Calculated properties

When Cs1 Er1 Te3 Zn1 (space group Cmcm, no. 63) is calculated with revPBE+D3 (remark: 4f levels left out), the calculated Eg^dir is 1.36 eV. Measurements on it find a band gap of 2.12 eV (orthorhombic, approximate). When α-NaFeO2-type KBiSe₂ is calculated with HSE06+D3, the calculated Eg^dir is 2.13 eV. Measurements on KBiSe2 (alloy, Fm-3m) find a band gap of 0.84 eV (diffuse reflectance). When Eu2 O12 W3 (space group C2/c, no. 15) is calculated with HSE06, the calculated Eg^dir is 3.27 eV. We ran G0W0 from HSE06 on Ga2 S4 Sr1 (space group Fddd, no. 70) (geometry optimized with r2SCAN) and found that its calculated Eg^dir is 4.89 eV. When Bi2 O2 Se1 (space group I4/mmm, no. 139) is calculated with r²SCANh, the calculated Eg^dir is 2.31 eV. We ran revPBE on As1 Cs3 Nb2 Se11 (space group Cc, no. 9) and found that its calculated Eg^dir is 1.32 eV. When BaTiSi3O9 (space group P-6c2) is calculated with r²SCANh, the calculated Eg^dir is 4.72 eV. When F4 Sn1 (space group I4/mmm, no. 139) is calculated with B3LYP, the calculated Eg^dir is 5.97 eV. We ran HSE06 on rhombohedral perovskite CsGeBr₃ and found that its calculated Eg^dir is 2.12 eV. We ran G0W0 from r²SCAN, plus r²SCAN's shift by spin-orbit coupling on Ba4Ga4SnSe12 (space group P-421c) (on the r2SCAN+rVV10 structure) and found that its calculated Eg^dir is 2.79 eV. Experiment gives it a band gap of 2.16 eV (tetragonal). When Bi1 Er1 O9 W2 (space group Pnma, no. 62) is calculated with PBE0 (remark: 4f levels left out), the calculated Eg^dir is 5.16 eV. We ran r²SCAN0 on Cl3 Ta1 (space group C2/m, no. 12) and found that its calculated Eg^dir is 2.37 eV. When F4 Li1 Y1 (space group I4₁/a, no. 88) (geometry optimized with r2SCAN) is calculated with G0W0 from r²SCAN, the calculated Eg^dir is 12.53 eV. Experiment gives it a band gap of 10.0 eV (scheelite). When Cu1 Ga3 K2 Se6 (space group C2/c, no. 15) is calculated with PBEsol, the calculated Eg^dir is 1.22 eV. We ran PBE on Na2Ga2GeS6 (space group Fdd2) and found that its calculated Eg^dir is 2.57 eV. As measured, Na2Ga2GeS6 (Fdd2) has a band gap of 3.1 eV (orthorhombic). When Cd1 Cs2 Ge3 Se8 (space group P2₁2₁2₁, no. 19) (r2SCAN+rVV10 optimized structure) is calculated with B3LYP (remark: it relaxed far from the starting structure), the calculated Eg^dir is 2.73 eV. Experimentally, it has a band gap of 2.49 eV (orthorhombic).